We ran rVV10 on CS2 (space group Cmce) (at 2 GPa) and found that its volume is 21.5 Å³/atom.
When CrB-type vanadium monoboride (space group Cmcm) (-1.5% [010] uniaxial strain) is calculated with GGA-PBEsol, the volume is 8.8 Å³/atom. In the lab, unstrained VB (Cmcm) shows a volume of 9.43 Å³/atom (diffraction).
We ran PET-MAD-S 1.6 (machine-learned potential) on orthorhombic Cs2ZnSi (space group Cmcm) (under biaxial strain of -3% in the (001) plane) and found that its volume is 36.5 Å³/atom.
We ran GGA-PBEsol on tetragonal ZrPt2Si3 (space group I4/mmm) and found that its volume is 16.1 Å³/atom.
When tetragonal WRu3CoSi5 (space group P4mm) (under biaxial strain of -2.4% in the (001) plane) is calculated with HSE, the volume is 11.8 Å³/atom.
We ran GGA-PBEsol on tetragonal ScPb2TaO6 (space group P4/mmm) (at a pressure of 4 GPa) and found that its volume is 13.0 Å³/atom.
When cubic Pd7Cu (space group Fm-3m) is calculated with GFN1-xTB (tight binding), the volume is 15.5 Å³/atom.
We ran GGA-PBEsol on In8Al2P8BiSb (space group Pm) (-1% biaxial strain in the (010) plane) and found that its volume is 26.1 Å³/atom.
When tetragonal YbMn2Pb2 (space group I4/mmm) is calculated with MACE-MPA-0 (machine-learned potential) (remark: not the ground state), the volume is 24.3 Å³/atom.
When HfFeAl5 (space group P4/mmm) (at 10 GPa) is calculated with BEEF-vdW, the volume is 15.0 Å³/atom.
When orthorhombic Mg5OSe4 (space group Immm) is calculated with MACE-MPA-0 (machine-learned potential), the volume is 18.6 Å³/atom.
We ran BLYP on trigonal NiAgCu2In2 (space group P3m1) and found that its volume is 17.2 Å³/atom.